TiAl3-type TaPd3 | mBEEF | volume: 14.9 Å³ per atom; vs experimental value: volume = 15.01 Å³/atom (diffraction)